Within r2SCAN, YCoSn in Pnma is found to have a magnetic moment per atom of 0.00 μ_B/atom.
RbSnI3 in Pnma was studied in HSE06, where its theoretical minimum direct energy gap equals 1.36 eV and its theoretical band gap with SOC equals 1.08 eV.
Within r2SCAN+rVV10, Ca₂PbI₆ in P3̄1m is found to have a magnetic moment per atom of 0.00 μ_B/atom.
Within r2SCAN, La₄Pt₂CdAs₃ in P3m1 is found to have a magnetic moment per atom of 0.00 μ_B/atom.
Within HSE06, Pb₂OsBr₆ in P2₁/c is found to have a theoretical band gap of 1.87 eV.
Cs2AuP in Cmcm was studied in PBE, where its ρ equals 5.60 g/cm3, its energy above the convex hull of competing phases equals -87 meV/atom and its cohesive energy E_c equals 2.46 eV/atom.
Within HSE06, ZnInGaO4 in R3m is found to have a theoretical minimum direct energy gap of 3.05 eV. In experiments on ZnInGaO4 (R-3m), the band gap is 3.27 eV (powder, optical gap).
La₂UO₆ in P3̄m1 was studied in r2SCAN, where its theoretical minimum direct energy gap equals 2.00 eV.
Within PBE, BaGa2Se4 in I422 is found to have a ρ of 4.70 g/cm3, an energy above the convex hull of competing phases of 10 meV/atom and a cohesive energy E_c of 3.61 eV/atom. When BaGa2Se4 (SrAl2Se4 type, Cccm) is measured, the density is 4.78 g/cm³ (directly measured density).
Sc₂Rh₅BeB₂ in P4/mbm was studied in PBE, where its ρ equals 8.30 g/cm3, its energy above the convex hull of competing phases equals -54 meV/atom, its cohesive energy E_c equals 6.14 eV/atom and its D(E_F) equals 0.44 per eV per atom.
Within r2SCAN+rVV10, NaCuSiS₃ in Cc is found to have a magnetic moment per atom of 0.00 μ_B/atom.
2H-CdI₂ was studied in r2SCAN+rVV10, where its magnetic moment per atom equals 0.00 μ_B/atom.
Within r2SCAN+rVV10, Cs2ZrO3 in Cmcm is found to have a ρ of 5.27 g/cm3, an energy above the convex hull of competing phases of -82 meV/atom and a cohesive energy E_c of 5.41 eV/atom. In experiments on Cs2ZrO3 (Cmcm), the density is 5.2 g/cm³ (orthorhombic, theoretical (X-ray) density).
Within r2SCAN+rVV10, Sr2AsI2 in C2/m is found to have a formation enthalpy of -1.68 eV/atom.
Li2CoSi3 in P-6m2 was studied in r2SCAN, where its magnetic moment per atom equals 0.00 μ_B/atom.
GdMoB3 in P21/m was studied in PBE, where its maximum local moment m_max equals 6.92 Bohr magnetons, its saturation magnetization equals 0.00 T, its magnitude of the spin polarisation of the Fermi-level density of states equals 0.0 % and its magnetic energy difference ΔE = E_other − E_FM (lowest-energy other order) equals -3 meV per magnetic atom.
Within r2SCAN, LuInN2 in R-3m is found to have a volume of 13.0 Å^3/atom.
Within PBE, BiAsO₄ in P2₁/m is found to have a volume of 15.8 Å^3/atom. Experimentally, BiAsO4 (P21/c) has a volume of 13.35 Å³/atom (diffraction).
Within r2SCAN+rVV10, Ti₂Be in P4/nmm is found to have a ρ of 3.96 g/cm3, a cohesive energy E_c of 4.31 eV/atom and a D(E_F) of 1.005 per eV per atom.
Ba₂CrOsO₆ in Fm3̄m (transition: Curie) was studied in PBE linear response, mean field, where its MFA Curie temperature from linear-response J_ij equals 903 K.
Within PBE, Cr₃Pt in Pm3̄n is found to have a ρ of 10.95 g/cm3, an energy above the convex hull of competing phases of 98 meV/atom, a cohesive energy E_c of 4.54 eV/atom and a D(E_F) of 0.65 per eV per atom.
half-Heusler TmPdSb was studied in PBE, where its volume equals 23.4 Å^3/atom.
CoMnS₂ in P3m1 was studied in r2SCAN, where its volume equals 19.6 Å^3/atom.
Within vdW-DF-cx, Pd₄SbTe₇ in P3m1 (species: Te) is found to have a reaction energy for loss of solid Te of 0.24 eV per Te atom and a mass fraction released as Te in the first step of 8.9 %.
MgRhPdH₅ in P4mm was studied in r2SCAN, where its formation enthalpy equals -0.18 eV/atom.
Within r2SCAN, PbSn(BO3)2 in R-3 is found to have a ρ of 6.08 g/cm3, an energy above the convex hull of competing phases of -2 meV/atom and a cohesive energy E_c of 5.70 eV/atom.
Within PET-MAD, harmonic (on a structure that the potential relaxed and DFT didn't), Mg₃Zr₂N₄ in R3̄m is found to have a lowest zone-center optical phonon frequency (MLIP, imaginary shown as negative) of -82 1/cm, a ML-potential frequency of the top Gamma-point phonon excluding the LO shift of 744 1/cm, a lowest phonon frequency at cell-doubling wavevectors from a machine-learning potential (negative if imaginary) of -84 1/cm, a wavenumber of the largest imaginary mode from a machine-learned force field (written as negative, 0 if absent) of -84 1/cm and a maximum phonon frequency (machine-learning potential) of 744 1/cm.
RbTlRe2O8 in I-4 was studied in r2SCANh, where its volume equals 18.5 Å^3/atom.
Within HSE06, Ra2SrMoO6 in R-3 is found to have a volume of 16.2 Å^3/atom.
Within r2SCAN+rVV10, BaGa₄Te₅ in C2/m is found to have a ρ of 4.97 g/cm3, an energy above the convex hull of competing phases of 55 meV/atom and a cohesive energy E_c of 3.39 eV/atom.
Within r2SCAN+rVV10, KMn₂Cd₂As₃ in R3m is found to have a formation enthalpy of -0.41 eV/atom.
Within r2SCAN, CeMg2Si2-type BaPd₂As₂ is found to have a ρ of 7.45 g/cm3, a cohesive energy E_c of 4.05 eV/atom and a D(E_F) of 0.25 per eV per atom.